Computed values

* Al₉Pd₈Fe₄Mn₃ (P4/mmm): r²SCAN V/N 13.6 A^3/atom
* Ni₅O₆ (P4/mmm): r2SCAN+U V/N 9.6 A^3/atom
* beryllium nitride (P-4m2): r2SCAN+rVV10 V/N 6.8 A^3/atom; vs expt.: Be3N2 (Ia-3): volume 6.75 Å³/atom (diffraction)
* La₂GeAs (Cmcm): r²SCAN V/N 28.8 A^3/atom
* barium zinc fluoride (Cmc2₁): r²SCAN V/N 14.8 A^3/atom; vs expt.: volume 14.79 Å³/atom (10 K, diffraction)
* CdCs₂GeS₄ (C2): PBE V/N 35.0 A^3/atom
* SnAg₂F₆ (P-31m): r²SCAN V/N 15.3 A^3/atom
* InLi₃K₂S₄ (P4₂/mcm): PBE V/N 23.0 A^3/atom